Simulation summary

Cu6Sn2BiSb in P-6m2 was studied in r2SCAN meta-GGA (remark: doubtful), where its absorption index k at 589 nm equals 4.534.
Within RS-DDH, chalcopyrite AgGaS2 in I-42d (+0.8% biaxial strain in the (110) plane) is found to have a calculated energy band gap of 2.15 eV. In experiments on unstrained AgGaS2 (I-42d), the band gap is 2.73 eV.
1T-PtS2 in P-3m1 was studied in rev-vdW-DF2 (remark: doubtful: the gap is so narrow that the bands may be inverted), where its electron effective mass m* equals 0.26 m_0.
Ba2ZnS3 in Pnma was studied in r2SCAN meta-GGA, where its electron effective mass m* equals 0.57 m_0.
Within GFN1-xTB (tight binding), Al5PAs3Sb in Imm2 (Imm2 order with 40% unlike pairs) is found to have an atomic volume of 22.2 Å³ per atom.
PdAgCuS4 in Imma was studied in PBEsol+DMFT, where its largest local d moment surviving at long times in the paramagnet equals 0.012 Bohr magnetons, its instantaneous d-shell moment (maximum over sites) equals 0.958 Bohr magnetons and its m*/m_band equals 1.003.
Within r2SCAN meta-GGA, Cs2NaScCl6 double perovskite in Fm-3m is found to have an atomic volume of 29.0 Å³ per atom.
W2Co in Cmcm was studied in r²SCAN+SOC, where its density of states N(E) averaged over approximately E_F ± 0.2 eV equals 0.577 states/eV per atom.
Within DFT (PBEsol), ScCo2C in P6_222 (at 7.5 GPa) is found to have an atomic volume of 10.8 Å³ per atom.
Within r²SCAN+SOC, V4AlSn in I422 is found to have an E_f of 0.17 eV per atom.
Within rev-vdW-DF2, LaPtInO6 in P312 (remark: doubtful: it includes the strain energy of another functional's geometry) is found to have an E_f of -1.67 eV per atom.
Within r²SCAN+rVV10, Sr2TeCl2 in R-3m is found to have an atomic volume of 33.5 Å³ per atom.
hcp Mg in P63/mmc (+2% biaxial strain in the (0001) plane) was studied in TPSS, where its calculated energy band gap equals 0.00 eV. Experiment gives unstrained Mg (P63/mmc) a band gap of 0 eV (a metal, no gap).
Within r2SCAN meta-GGA, Co2Ni2AgAl5 in P2/m is found to have a D_calc of 6.412 g cm⁻³, an average nearest-neighbor distance of 2.477 angstrom, an a-axis lattice constant of 6.530 angstrom, a cell length b of 2.805 angstrom, a cell length c of 6.765 angstrom and a ∠(a, c) of the conventional cell of 92.37 °.
ZrRhAl5 in P4/mmm was studied in DFT (PBEsol), where its atomic volume equals 16.7 Å³ per atom.
CuWS4 in P2/c (at 6 GPa) was studied in r2SCAN meta-GGA, where its a-axis lattice constant equals 5.103 angstrom, its cell length b equals 6.815 angstrom, its cell length c equals 5.833 angstrom, its D_calc equals 6.152 g cm⁻³, its average nearest-neighbor distance equals 2.290 angstrom and its shortest Cu nearest-neighbour distance equals 2.296 angstrom.